Calculated properties

1. SbAs3Se6 (space group P21/m): rev-vdW-DF2 cell volume per atom 25 Å3/atom
2. TiWNiAl5 (space group P2): PBEsol heat of formation -0.3 eV per atom
3. cubic SrSnO3 (space group Pm-3m), -1.5% biaxial strain in the (111) plane: SG4 cell volume per atom 13 Å3/atom; vs observed: unstrained SrSnO3 (Pnma): volume = 13.13 Å³/atom (diffraction)
4. FePtSe4 (space group P21/c): PET-OMat-S (machine-learned potential) arithmetic mean of the Voigt and Reuss shear moduli 55.98 GPa, Young's modulus (Voigt–Reuss–Hill average) 142.9 GPa, ν (Hill average) 0.276, polycrystalline longitudinal sound velocity 4.581 km/s, transverse sound velocity v_t of the polycrystalline aggregate 2.547 km/s, Debye temperature (elastic) 321.2 K
5. SnZnS2 (space group P3m1): BEEF-vdW cell volume per atom 26 Å3/atom
6. In2SnCl4 (space group C2/m): DD-RSH-CAM calculated band gap 3.3 eV
7. TiCu4Cd (space group F-43m): LDA electronic DOS in a window of about ±0.2 eV centered on the Fermi energy 0.334 states/eV per atom
8. RbNa2Ag3P2 (space group R-3m): HSE06 heat of formation -0.3 eV per atom
9. Cu3Sc3SiSe8 (space group P-4): MGGAC calculated band gap 1.6 eV
10. CuNiS2 (space group P63/mmc): MACE-MPA-0 (machine-learned potential) arithmetic mean of the Voigt and Reuss shear moduli 28.42 GPa, Young's modulus (Voigt–Reuss–Hill average) 75.66 GPa, elastic stiffness constant C11 93.61 GPa, elastic stiffness constant C12 35.25 GPa, elastic stiffness constant C13 59.73 GPa, elastic stiffness constant C33 268.1 GPa
11. NiAs-type MgTe, +2% uniaxial strain along [11-20]: LC-ωPBE calculated lowest direct bandgap 7.155 eV; vs observed: unstrained MgTe (zincblende, F-43m): band gap = 3.4 eV (direct, low temperature)
12. Fe3C (space group R-3c), spins parallel: OFR2 electronic DOS in a window of about ±0.2 eV centered on the Fermi energy 0.811 states/eV per atom, spin polarization around the Fermi energy -38.97 %, maximum spin magnetic moment on a single atom 2.107 Bohr magnetons